Calculated properties

At the PET-OMat-S (machine-learned potential) level, BeCu<sub>2</sub>Cl<sub>4</sub> [I-42m] (at 16 GPa) shows a V/N of 15.5 Å^3/atom.
According to PBEsol+D3(BJ), MgGaP [P4/nmm] has a V/N of 18.4 Å^3/atom.
According to rev-vdW-DF2, NbO-type WN (-1% biaxial strain in the (001) plane) has a V/N of 11.3 Å^3/atom. Experimentally, unstrained WN (P-6m2) has a volume of 10.23 Å³/atom (diffraction).
According to r2SCAN+D3(BJ), ordered AlTe<sub>0.25</sub>Se<sub>0.25</sub>S<sub>0.5</sub> [R3m] has a V/N of 24.8 Å^3/atom.